Calculated properties

Q: What does DFT-PBEsol give for orthorhombic PdNiTi₄ (Cmmm, orthorhombic) (at the lattice parameters of Ti₄PdAu) (remark: without LO-TO splitting)?
A: The top zone-centre optical mode is 283 cm⁻¹.

Q: What does DFT-PBEsol give for tetragonal TiMgNa₂Se₄ (I4̄, tetragonal) (under 1 GPa) (remark: doubtful: it relaxed to a cell whose proportions differ from the given one's by over 8%)?
A: The volume is 26.8 Å³ per atom.

Q: What does PET-OMat-S (machine-learned potential) give for orthorhombic Zn₃Sc₆CdMg₂ (Cmmm, orthorhombic)?
A: The formation enthalpy is -0.25 eV atom⁻¹.

Task: estimate the TPSS result for orthorhombic Sn₂YCa (Amm2, orthorhombic).
Answer: density of electronic states g(E) within roughly 0.2 eV on either side of the Fermi level 0.625 states/eV per atom and ⟨v_F⟩ 3.910 10⁵ m/s

Q: What does r2SCAN+rVV10 give for trigonal In₃Sc₂YN₆ (P3̄m1, trigonal)?
A: The average electron effective mass is 0.41 m_e.

Q: What does hybrid DFT (HSE06) give for Nb3Rh (Pm-3n) (+0.5% uniaxial strain along [110])?
A: The theoretical band gap E_g is 0.00 eV.
When unstrained Nb3Rh (Pm-3n) is measured, the band gap is 0 eV (a metal, no gap).

Task: estimate the DFT-PBEsol result for rhombohedral RuLaSrBaO₆ (R3, rhombohedral) (+3% uniaxial strain parallel to [112̄0]) (remark: not the ground state).
Answer: lowest ω_opt(Γ) (< 0 if imaginary) 57.87 cm⁻¹

Q: What does MACE-MPA-0 (machine-learned potential) give for orthorhombic NbHf₃CN₃ (Pmmm, orthorhombic)?
A: The modulus of rigidity (Hill average) is 152.7 GPa, the polycrystalline Young's modulus (Hill) is 390.4 GPa, the ν_VRH is 0.279, the polycrystalline longitudinal sound velocity is 6.394 km s⁻¹, the transverse sound velocity v_t of the polycrystalline aggregate is 3.541 km s⁻¹ and the Debye temperature Θ_D from the average sound velocity is 518.3 K.